First-principles data

AlCsSe2 in C2/c by PBEsol → static ε_r 8
CaCoP2Rh in I-4m2 by r²SCAN → density of electronic states g(E) within roughly 0.2 eV on either side of the Fermi level 0.449 states/eV per atom, spin polarisation near the Fermi level 24.93 %, largest atomic spin magnetic moment 1.092 μ_B
AlO6SbZn2 in R3 by PBEsol → CBM effective mass 0.25 m₀
Al6Co2NiRh3 in Pm by PBEsol → formation energy -0.8 eV per atom
ordered WSe0.25Te1.75 in Pm, under uniaxial strain of +0.8% in the [100] direction by r²SCAN+rVV10 → largest Te–ligand distance in the first coordination shell 2.748 angstrom, mean transverse strain ε_trans -0.172 %
AgSnBi2Te4 in P2/m by LAK → density of electronic states g(E) within roughly 0.2 eV on either side of the Fermi level 0.599 states/eV per atom
Cl6Cu2Rh in R-3 by rVV10 → calculated bandgap energy 0.0 eV
ordered GaTe0.5Se0.5 in P-6m2 by MACE-MPA-0+D3(BJ) (machine-learned potential) → K_0 31 GPa
LaGeNbO6 in P-31c by TM → CBM effective mass 1.18 m₀
BrCl2Cs in P6_3/mmc, +3% isotropic strain within the (0001) plane by PBEsol (remark: doubtful) → hole effective mass m_h* harmonically averaged over directions 2.117 m₀
Cs2NaO4Sb in I-4, 1 GPa by HSE06+BSE → ground-state direct-exciton binding energy 1.382 eV, lowest optically allowed excitonic transition energy 3.822 eV, refractive index at λ = 589 nm from the Bethe–Salpeter equation 1.850
ordered In0.5Al0.25Ga0.25Se in P1, +1.6% equibiaxial strain in (010), other strain components zero by PBEsol → mean nearest-neighbour distance 2.578 angstrom, minimum distance from Al to its nearest neighbors 2.412 angstrom, largest Al–ligand distance in the first coordination shell 2.441 angstrom
Ba2BiLi2P in P-6m2 by mBJ → calculated E_g (direct) 1.199 eV
BaSrHgSi in F-43m by PET-OMAD-S (machine-learned potential) → V/N 30 Å³/atom
Ir3O8Ru in Immm, under uniaxial strain of +3% in the [100] direction by r²SCAN → V/N 11 Å³/atom
Ge2RuZr2 in P4/mbm by PBEsol → V/N 17 Å³/atom
D019 Co3Mo in P6_3/mmc, under uniaxial strain of -2% in the [1-100] direction by PBEsol+DMFT → highest long-lived on-site d-electron moment in the paramagnetic (PM) phase 0.241 μ_B, largest equal-time local magnetic moment of any d shell 1.761 μ_B, quasiparticle mass enhancement 1/Z 1.520
C4H9PO4S in Pc, +2% uniaxial strain along [001] by r²SCAN+rVV10 (remark: doubtful) → CBM effective mass 3.36 m₀
CH6BF4N3 in R3m, 1 GPa by HSE06+D3 → calculated E_g (direct) 7.461 eV [observed: CH6BF4N3 (R3m) at ambient pressure: optical gap 6.42 eV (UV transmission cut-off edge)]
Cd3N6W2 in I4/mmm by PBEsol → V/N 13 Å³/atom
B2Fe2Hf in I4/mmm by LDA → V/N 10 Å³/atom
ordered In0.5Ga0.5Cl3 in C2 by LDA → wavenumber of the lowest-lying optical phonon at the Brillouin zone centre (negative if imaginary) 70.40 cm⁻¹
ordered In0.4Ga0.4Al0.2Sb in C222 by HSE06 → volumetric mass density 5.326 g/cm3, mean nearest-neighbour distance 2.704 angstrom, lattice parameter a 6.300 angstrom, lattice constant b 31.57 angstrom, c lattice constant 6.300 angstrom
BrC3N in P2_1/m, 2 GPa by HSE06+D3 → lattice parameter a 4.946 angstrom, lattice constant b 5.900 angstrom, c lattice constant 5.922 angstrom, volumetric mass density 2.522 g/cm3, mean nearest-neighbour distance 1.298 angstrom, minimum distance from C to its nearest neighbors 1.159 angstrom
WCrSi4C6 in P3m1 by AM05 → magnetic moment per atom 0.2 μB per atom
Fe7Ni3 in C2/m, +1% uniaxial strain along [001] by MACE-MPA-0 (machine-learned potential) → E_strain 0.391 meV per atom, uniaxial stress (tension positive) 1.032 GPa
ordered Hf3Al0.5Ga0.5N in Amm2 by r²SCAN → formation energy -1.1 eV per atom
C6N6O3 in P21/c, at 4 GPa by r²SCAN+D3(BJ) → calculated bandgap energy 3.7 eV
V4Mo3Ru in P4/mmm by LDA → V/N 14 Å³/atom
Br3H3Ti2 in Amm2 by rev-vdW-DF2 → V/N 22 Å³/atom
AgCuIn2S4 in Fmm2 by HSE06 → calculated bandgap energy 1.1 eV
CdGaGeInN4 in I-4, uniaxial strain ∥ [100]: -3%, transverse dimensions constant by r²SCAN → hole effective mass m_h* harmonically averaged over directions 0.308 m₀, E_strain 9.484 meV per atom, uniaxial stress (tension positive) -7.400 GPa